Simulation summary

| compound | symmetry | system | method | remark | atomic volume [Å³/atom] | expt. |
|---|---|---|---|---|---|---|
| MgAl | R-3m | -1% uniaxial strain along [1-100] | MEAM (force field) | - | 19.8 | - |
| PtS2 | P-3m1 | - | r2SCAN+rVV10 | doubtful: it relaxed to a cell whose proportions differ from the given one's by over 8% | 18.7 | volume 18.26 Å³/atom (diffraction) |
| WSe3 | Pm-3m | - | PBEsol | - | 29.3 | - |
| SnGe5 | C2/m | - | LDA | - | 23.6 | - |
| NbMoSn2S8 | Pmm2 | - | PBE+D3(BJ) | - | 20.4 | - |
| Fe2PdNi | Pmm2 | - | PBEsol | - | 12.1 | - |
| GaAlN2 | Ima2 | - | MACE-MPA-0 (machine-learned potential) | - | 11.2 | - |
| Cu | - | - | PBEsol | - | 11.4 | volume 11.83 Å³/atom (diffraction) |
| HfS2 | Pca21 | - | LDA | - | 18.6 | - |
| Rb2Pd3Se4 | Fddd | +1% uniaxial strain along [010] | PET-OMat-S+D3(BJ) (machine-learned potential) | - | 26.3 | - |
| InSb | - | - | RPBE+D3 | - | 35.6 | volume 33.85 Å³/atom (diffraction) |
| Pt3IrSi4 | Cm | -0.5% uniaxial strain along [001] | PBEsol | - | 14.6 | - |